When unstrained Ba2InO3F (P4/nmm) is measured, the band gap is 4.28 eV (powder, diffuse reflectance). GW (G₀W₀@HSE06) gives tetragonal Ba₂InO₃F (P4/nmm, No. 129) (+2% equibiaxial strain in (001), other strain components zero) a calculated Eg of 3.97 eV.

optB88-vdW predicts that tetragonal Zr₅Co (P4/mmm, No. 123) (sheared by +3% between the [100] and [001] axes) has a calculated Eg of 0.00 eV.

DFT (PBEsol) gives orthorhombic Ba₂Ga₃Sn (Pmm2, No. 25) a calculated Eg of 0.00 eV.

HISS predicts that orthorhombic CoPdAgIn (Pmmm, No. 47) (sheared by +4.5% between the [001] and [010] axes) has a calculated Eg of 0.00 eV.

AK13 gives monoclinic Sc₂GaN₃ (P2₁/m, No. 11) a calculated Eg of 1.51 eV.

Experiment gives unstrained CdSiP2 (I-42d) a band gap of 2.2 eV. DFT-LDA predicts that CdSiP2 (I-42d) (+1% biaxial strain in the (100) plane) has a calculated Eg of 1.29 eV.

HSEsol predicts that Ga5Sb3N6As2 (P3m1) (on the lattice of Ga5Al3N6As2) has a calculated Eg of 0.00 eV.

HSE06 hybrid DFT predicts that orthorhombic PtRh₂Ga (Cmmm, No. 65) has a calculated Eg of 0.00 eV.

revM06 predicts that CaCN2 (P63/mmc) has a calculated Eg of 6.14 eV.

PBEsol+D3 gives cubic ordered Cs₀.₇₅K₀.₂₅Au (Pm3̄m, No. 221) a calculated Eg of 0.61 eV.

HSE03 gives orthorhombic InAl₂P₃ (Immm, No. 71) a calculated Eg of 0.00 eV.

HSE06 hybrid DFT gives trigonal LiSrZnF₆ (P312, No. 149) (+0.75% (0001) biaxial strain) a calculated Eg of 0.00 eV.

GAM predicts that tetragonal Be₂GeTiP₄ (I4̄, No. 82) (using the Be₂GeSiP₄ cell parameters) has a calculated Eg of 0.78 eV.

In the lab, SnO2 (P42/mnm) shows a band gap of 3.5 eV (approximate). HSE06 hybrid DFT predicts that SnO2 (I-4) has a calculated Eg of 4.17 eV.

HSE06 hybrid DFT predicts that tetragonal HfAu₂Cu (P4/mmm, No. 123) has a calculated Eg of 0.00 eV.

r2SCAN meta-GGA gives Na3LaAc2Te6 (C2/m) a calculated Eg of 1.98 eV.

HSE06 hybrid DFT predicts that monoclinic Ba₂CN₂BrI (Cm, No. 8) (under 3 GPa) has a calculated Eg of 4.96 eV.

SOGGA predicts that tetragonal ZrSc₇Sn₄ (I4̄2m, No. 121) has a calculated Eg of 0.00 eV.

DD-r2SCANH gives tetragonal Mg₃BN₃ (P4/mmm, No. 123) (under uniaxial strain of -1.2% in the [001] direction) a calculated Eg of 1.75 eV.

HSE06+D3 gives CuC2N3 (Cmcm) (-1% biaxial strain in the (001) plane) a calculated Eg of 3.82 eV.

HSE06 hybrid DFT gives orthorhombic CaCuIn₂ (Cmcm, No. 63) (under 0.5 GPa) a calculated Eg of 0.00 eV.

Experimentally, unstrained Bi2S3 (orthorhombic, Pnma) has a band gap of 1.3 eV. evGW0@r2SCAN predicts that orthorhombic Bi₂S₃ (-0.75% (100) biaxial strain) has a calculated Eg of 1.92 eV.

LAK predicts that monoclinic AgHg₂InTe₃Se (Cm, No. 8) (remark: doubtful: the gap is so narrow that the bands may be crossed or inverted) has a calculated Eg of 0.11 eV.

In experiments on ZrSi2 (phase not stated), the band gap is 0 eV (metallic, no gap). WC predicts that hexagonal ZrSi₂ (P6₄22, No. 181) has a calculated Eg of 0.00 eV.

HSE06 hybrid DFT predicts that Ta4SiC2As (P-6m2) has a calculated Eg of 0.00 eV.

HSE12s predicts that tetragonal Ti₆Zn₂AlIn₃ (I4mm, No. 107) has a calculated Eg of 0.00 eV.

DFT (PBEsol) predicts that Nb2CuC (R-3m) has a calculated Eg of 0.00 eV.

HSE12s gives trigonal NbMoAs₂ (P3m1, No. 156) a calculated Eg of 0.00 eV.

SCAN+rVV10 predicts that tetragonal BaWSe₄ (I4₁/amd, No. 141) has a calculated Eg of 1.22 eV.

HSE06 hybrid DFT gives trigonal Ga₂AlAs₃ (P3m1, No. 156) a calculated Eg of 1.67 eV.

SCAN gives NaNiCl3 (R-3) a calculated Eg of 2.72 eV.

DD-PBE0 gives monoclinic Cs₄Pt₂S₂TeSe (Cm, No. 8) (under 2 GPa) a calculated Eg of 2.25 eV.